Calculated properties

1. AlN in Fm-3m, -3% biaxial strain in the (001) plane, other dimensions held: MEAM (force field) energy relative to the unstrained structure 36.26 meV atom⁻¹, ⟨σ∥⟩ (tension positive) -24.93 GPa
2. NbWO4 in Cmmm, No. 65, uniaxially strained by +1.5% along [001]: PBE average volume per atom 11.7 Å3/atom
3. half-Heusler HfPdSn in F-43m, No. 216: r²SCAN Hill-averaged shear modulus GH 64.48 GPa, VRH Young's modulus 167.1 GPa, stiffness matrix element C11 205.1 GPa, stiffness matrix element C12 101.8 GPa, stiffness matrix element C44 74.78 GPa
4. GaVC2 in P6_3mc, No. 186: revPBE lowest optical-branch frequency at the BZ center (negative for an imaginary mode) 81.70 1/cm
5. AgIn in P4/mmm, No. 123: PW91 DOS near EF (about ±0.2 eV) 0.348 states/eV per atom, average Fermi velocity 12.45 10⁵ m/s
6. wurtzite InP in P63mc: LDA lowest optical-branch frequency at the BZ center (negative for an imaginary mode) 50.89 1/cm
7. LiPbSn in P63/mmc: r²SCAN formation enthalpy -0.10 eV/atom
8. TaNbO5 in I4mm, No. 107: PET-OMat-S (machine-learned potential) average volume per atom 19.5 Å3/atom
9. B2 TiPd in Pm-3m, No. 221: PBEsol DOS near EF (about ±0.2 eV) 1.480 states/eV per atom, average Fermi velocity 3.749 10⁵ m/s
10. Al2NP in P3m1, No. 156: PET-OMat-S (machine-learned potential) stiffness matrix element C44 42.22 GPa, Poisson's ratio (Hill) 0.301, polycrystalline longitudinal elastic wave velocity vl 7.930 km/s, aggregate shear-wave velocity VS 4.233 km/s, elastic Debye temperature θD 568.1 K
11. 8H-zinc sulfide, -4.5% biaxial strain parallel to (0001): HSE06@PBE calculated energy gap 3.33 eV [measured: unstrained ZnS (8H, P63mc): band gap = 3.83 eV]
12. Cu2PbO2 in C2/c, No. 15, +6.75% shear deformation between [100] and [010]: PBE (remark: doubtful) hole effective mass mh* harmonically averaged over directions 1.286 m_0
13. InGaAlN3 in P3m1: PET-MAD-S 1.6 (machine-learned potential) stiffness matrix element C44 68.89 GPa, Poisson's ratio (Hill) 0.292, empirically predicted hardness HV 12.96 GPa, polycrystalline longitudinal elastic wave velocity vl 7.181 km/s, aggregate shear-wave velocity VS 3.894 km/s, elastic Debye temperature θD 558.9 K
14. W3GeSi5 in Cm, No. 8, +4.5% shear deformation between [001] and [010]: PBE average nearest-neighbor distance ⟨dNN⟩ 2.587 angstrom, shortest Si–neighbor distance in the first coordination shell 2.574 angstrom, distance from silicon to the furthest atom in its first coordination sphere 2.742 angstrom
15. In9Al2GaTe3Se9 in P31m, No. 157, +2% biaxial (0001) strain at constant perpendicular cell length: PBE+D3(BJ) (remark: doubtful: the gap is so narrow that the bands may be inverted) conduction-band effective mass 0.07 m_0
16. Cd3SeTe2 in P3m1, No. 156: B3PW91 calculated energy gap 1.26 eV
17. Pr2CN2O2 in P-3m1, No. 164: PBEsol (remark: doubtful: the cell may not be fully relaxed) cell parameter a 3.840 angstrom, cell length c 8.245 angstrom, calculated density 5.579 g/cm3, average nearest-neighbor distance ⟨dNN⟩ 1.847 angstrom, shortest Pr–neighbor distance in the first coordination shell 2.305 angstrom, distance from praseodymium to the furthest atom in its first coordination sphere 2.339 angstrom [measured: a = 3.914, c = 8.332 Å (powder X-ray diffraction)]
18. ScAlN2 in P3m1, No. 156, constrained to the GaAlN2 lattice: PBE calculated energy gap 3.04 eV
19. SnSi3O8 in R3m, No. 160: PBE formation enthalpy -2.14 eV/atom
20. HfSn3S7Se in Pm, +1% uniaxial strain along [100]: LDA calculated energy gap 0.00 eV
21. AuCuSn2 in P-3m1, No. 164, +0.8% biaxial strain parallel to (0001): LDA average volume per atom 19.9 Å3/atom
22. Ge2SSe in Pmn2_1, No. 31: TASK conduction-band effective mass 0.29 m_0
23. K4TiSe4 in P-43m, No. 215: PET-OMAD-S (machine-learned potential) lowest optical-branch frequency at the BZ center (negative for an imaginary mode) 38.96 1/cm
24. wurtzite zinc selenide in P6_3mc, No. 186, uniaxially strained by +0.8% along [0001]: Stillinger-Weber (force field) average volume per atom 22.8 Å3/atom [measured: unstrained ZnSe (P63mc): volume = 22.39 Å³/atom (diffraction)]